Calculated properties

With PBEsol, we obtain for Mg$_{3}$Pd$_{2}$RuSn$_{3}$ (P$\bar{6}$2m, No. 189) a mean atomic volume of 18.3 Å3/atom.

With PET-OMat-S (machine-learned potential), we obtain for Be2HgZn2Se5 (R3m) (+1.5% uniaxial strain along [11-20]) a mean atomic volume of 22.5 Å3/atom.

Calculations on NpPd2Si2 (I4/mmm) with r²SCAN (remark: not the ground state) yield a mean atomic volume of 17.3 Å3/atom.

With PBEsol, we obtain for chalcopyrite MgP$_{2}$Si (+1% uniaxial strain along [100]) a mean atomic volume of 20.7 Å3/atom. In the lab, unstrained MgP2Si (I-42d) shows a volume of 20.65 Å³/atom (diffraction).

Calculations on tetragonal LaO$_{4}$V (+0.75% biaxial strain in the (001) plane) with CHGNet 0.3.0 (machine-learned potential) yield a mean atomic volume of 15.7 Å3/atom. Measurements on unstrained LaO4V (P21/c) find a volume of 13.90 Å³/atom (293 K, diffraction).

Calculations on Cr$_{7}$Ge (Pm$\bar{3}$, No. 200) with r²SCAN yield a mean atomic volume of 11.7 Å3/atom.

With PBEsol, we obtain for Cd$_{4}$Y (Pmma, No. 51) a mean atomic volume of 22.3 Å3/atom.

Calculations on HfOTi$_{3}$ (Pm$\bar{3}$m, No. 221) with LDA yield a mean atomic volume of 14.2 Å3/atom.